Task: estimate the DFT-r2SCAN result for Ca4SiO2 (space group C2/m).
Answer: atomic volume 19.1 Å^3/atom

Q: What does DFT-r2SCAN give for orthorhombic VCo$_2$Pt (space group #59)?
A: The atomic volume is 12.4 Å^3/atom.

Q: What does r2SCAN+U+rVV10 give for orthorhombic dimanganese silicate (space group #70)?
A: The atomic volume is 11.2 Å^3/atom.
Experiment gives Mn2SiO4 (Pnma) a volume of 11.62 Å³/atom (diffraction).

Task: estimate the r2SCAN+rVV10 result for trigonal Ti$_2$(CN$_2$)N$_2$ (space group #164).
Answer: atomic volume 10.4 Å^3/atom

Task: estimate the DFT-r2SCAN result for monoclinic Ba$_2$LuO$_5$ (space group #3).
Answer: atomic volume 17.2 Å^3/atom

Task: estimate the DFT-r2SCAN result for LiTiO2 (space group Imma).
Answer: atomic volume 8.7 Å^3/atom

Task: estimate the r2SCAN0 result for orthorhombic Li$_2$BeCl$_4$ (space group #31).
Answer: atomic volume 20.8 Å^3/atom

Q: What does DFT-r2SCAN give for Hf2Co3Al (space group P-3m1)?
A: The atomic volume is 14.4 Å^3/atom.

Task: estimate the DFT-r2SCAN result for orthorhombic LaGa$_3$O$_6$ (space group #62).
Answer: atomic volume 12.6 Å^3/atom

Q: What does r2SCAN+rVV10 give for AgScTe3 (space group Cmcm) (no spin)?
A: The atomic volume is 30.9 Å^3/atom.

Q: What does r2SCAN+rVV10 give for orthorhombic Rb$_2$Mg$_3$GeP$_4$ (space group #21)?
A: The atomic volume is 25.2 Å^3/atom.

Q: What does r2SCAN+U give for triclinic CrV$_3$O$_8$ (space group #1)?
A: The atomic volume is 9.8 Å^3/atom.

Task: estimate the DFT-r2SCAN result for monoclinic HfTi$_7$MnB$_{18}$ (space group #5).
Answer: atomic volume 8.7 Å^3/atom

Task: estimate the DFT-r2SCAN result for tetragonal Hf$_4$Zr$_3$N (space group #139).
Answer: atomic volume 20.2 Å^3/atom

Task: estimate the DFT-r2SCAN result for orthorhombic YSi$_5$ (space group #71).
Answer: atomic volume 17.3 Å^3/atom

Q: What does r2SCAN+rVV10 give for Ba2Sb2Te5 (space group Pnnm)?
A: The atomic volume is 36.6 Å^3/atom.

Q: What does DFT-r2SCAN give for orthorhombic Li$_4$AsN$_3$ (space group #73)?
A: The atomic volume is 9.4 Å^3/atom.

Q: What does r2SCAN+U give for trigonal NiPd$_2$O$_5$ (space group #147)?
A: The atomic volume is 10.4 Å^3/atom.

Q: What does DFT-r2SCAN give for beta-LiPb (space group Pm-3m)?
A: The atomic volume is 22.2 Å^3/atom.
In experiments on it, the volume is 21.84 Å³/atom (diffraction).

Task: estimate the DFT-r2SCAN result for monoclinic Sr$_2$Pr$_2$FeGa$_2$ReO$_{12}$ (space group #15).
Answer: atomic volume 12.0 Å^3/atom

Task: estimate the DFT-r2SCAN result for Ni11Ir (space group P4/nmm).
Answer: atomic volume 11.0 Å^3/atom

Q: What does DFT-r2SCAN give for ZrVZn (space group P4/nmm)?
A: The atomic volume is 16.8 Å^3/atom.

Q: What does DFT-r2SCAN give for orthorhombic Mn$_2$IrPd$_2$ (space group #65)?
A: The atomic volume is 14.3 Å^3/atom.

Q: What does DFT-r2SCAN give for Ag3InGeO5 (space group Cm)?
A: The atomic volume is 13.4 Å^3/atom.